Calculated properties

Al2Ga3Zr3 (#47), (100)-plane biaxial strain: -0.75% by DFT (r2SCAN) => longest Ga bond length in the first coordination shell 3.142 Å, perpendicular strain ε⊥ along the (100) normal 0.575 %
Ni9TiYZr (#160), (0001)-plane biaxial strain: -2% by SevenNet-0 (machine-learned potential) => strain energy 9.324 meV/atom, mean in-plane stress (negative in compression) -5.715 GPa
Mg3MnO4 (#65) by DFT-PBEsol (remark: not the ground state) => largest atomic spin magnetic moment 4.249 Bohr magnetons
CoNi2RhRu2 (#8), pressure: 16 GPa by hybrid DFT (HSE06) (remark: doubtful: the cell isn't fully relaxed) => volume 11.9 Å3/atom
PtPdAgGa (P4mm) by DFT (LDA) => D(E) averaged from about 0.2 eV below to about 0.2 eV above EF 0.263 states/eV per atom, average electron speed at the Fermi level 9.002 10⁵ m/s
Co2RuSc4Zn (#166) by DFT (r2SCAN) => volume 16.1 Å3/atom
AgCsO2 (#47) by DFT-PBEsol => incompressibility 45 GPa
AuCs3Ge4 (#59) by HSE06@PBE => computed minimum direct band gap 1.419 eV
C6H8N2O2Se (#14) by vdW-DF-C09 (remark: doubtful) => hole effective mass (harmonic mean over directions) 4.251 m_e
CoCu2Mo (#123) by DFT (r2SCAN) (remark: doubtful: it relaxed to a cell whose proportions differ from the given one's by over 8%) => D(E) averaged from about 0.2 eV below to about 0.2 eV above EF 0.824 states/eV per atom, average electron speed at the Fermi level 2.666 10⁵ m/s, electron spin polarization in an energy window around EF 11.53 %, largest atomic spin magnetic moment 1.981 Bohr magnetons
Ba6Au3Sb2As (C2/m), C2/m order by DFT-PBEsol => shear sound speed (polycrystalline) 1.630 km s⁻¹, Debye temperature derived from elastic moduli 170.0 K
Li3MgPd18W2 (#107) by DFT (r2SCAN) => ΔHf -0.23 eV per atom
AlRhU (#189), under uniaxial strain of +2.25% in the [0001] direction by WC => magnetic moment per atom 0.61 μB per atom; vs observed: unstrained AlRhU (P-62m): saturation moment per atom = 0.35 μB (single crystal, 2 K, SQUID magnetometry)
AlH6Lu (#166) by DFT-PBEsol => volume 7.8 Å3/atom
CoCrFe6 (#139) by DFT (LDA) (remark: doubtful) => magnetocrystalline anisotropy constant K (K > 0 for an easy axis) -0.044 MJ/m³, orbital part of the moment on the most strongly magnetic element 0.041 Bohr magnetons, isotropic Poisson ratio (VRH) 0.321, polycrystalline longitudinal sound velocity 6.616 km s⁻¹, shear sound speed (polycrystalline) 3.398 km s⁻¹, Debye temperature derived from elastic moduli 517.9 K
IrLiSiZr (#216), with the lattice vectors of LiTiIrSi by r2SCANh => computed minimum direct band gap 2.963 eV
Co2Pt (#227) by MACE-MPA-0 (machine-learned potential) => ΔHf 0.00 eV per atom
Hg3Zn4Te7 (R3m), -4.5% biaxial strain in the (0001) plane by BEEF-vdW => volume 31.6 Å3/atom
Ge2Hf2V (#127) by DFT-PBEsol => elastic stiffness coefficient c33 248.6 GPa, elastic stiffness coefficient c44 128.0 GPa, isotropic Poisson ratio (VRH) 0.241, polycrystalline longitudinal sound velocity 5.164 km s⁻¹, shear sound speed (polycrystalline) 3.018 km s⁻¹, Debye temperature derived from elastic moduli 388.8 K
Al5PAs4 (Imm2) by DFT-PBEsol => volume 22.4 Å3/atom
Au3GaSr (#107) by MACE-MPA-0 (machine-learned potential) => volume 23.1 Å3/atom
Pt3AgCd2 (P4/mmm) by DFT-PBEsol => incompressibility 177 GPa
C2H6Br5SeTa (#36), +1.6% (100) biaxial strain, out-of-plane dimension fixed by optB88-vdW => computed minimum direct band gap 2.059 eV
N3RuSr (#63) by MACE-MPA-0 (machine-learned potential) (remark: without LO-TO splitting) => highest Γ-point phonon frequency 1228 cm-1